Calculated properties

[PBEsol] bcc Fe (Im-3m, cubic): a = 2.786 Å [measured: a = 2.87 Å (298 K)]
[PBE] orthorhombic CoNiF4 (Cmmm, orthorhombic), Fe(Co) center, sublattice concentration 1/4: net spin magnetisation per cell = 5.325 μ_B, largest on-site spin moment = 3.545 μ_B
[rSCAN] cubic PbF2 (Fm-3m, cubic), (111) face, t_film = 6.9 Å: electron affinity χ = 2.09 eV
[vdW-DF-cx] InGaS3 (R32), (10-10) surface, 7.4 Å film: valence band maximum below the vacuum level = 6.19 eV
[PBE] InI, film with its surfaces parallel to the (010) planes, with a thickness of about 12 Å: electron affinity χ = 3.00 eV
[r²SCAN+D3(BJ)] rhombohedral Sb2Se2Te (R3m, rhombohedral), 2D sheet, 3 monolayers (remark: doubtful): valence band maximum below the vacuum level = 5.59 eV
[PBEsol] chalcopyrite MgSiAs2 (I-42d): calculated energy gap = 1.06 eV [measured: optical gap = 1.83 eV (at an unstated temperature)]
[r2SCAN] rhombohedral Ba2N (R-3m, rhombohedral), (11-20) face, t_film = 9.8 Å: γ_surf = 0.34 J m⁻²
[SevenNet-0 (machine-learned potential)] Si, v(Si) (q = 0) center, relative to the pure elements, supercell of 32 atoms: formation energy E_f = 2.17 eV [measured: Si (diamond, Fd-3m): vacancy formation energy = 3.85 eV]
[PBEsol] InGaN2 (P3m1), neutral In-on-Ga antisite, 36-atom cell: calculated width of the largest electronic gap close to EF = 0.296 eV, calculated occupied-unoccupied gap = 0.296 eV [measured: In0.5Ga0.5N (alloy, wurtzite, P63mc): band gap = 1.75 eV (film, 295 K, optical absorption)]
[PET-OMat-S (machine-learned potential)] orthorhombic Cs3V2CrF12 (Amm2, orthorhombic): bulk modulus B0 = 28 GPa
[HSE06@PBE] InGaAlP3 (Imm2), (010) surface, 9.9 Å film: electron affinity χ = 4.14 eV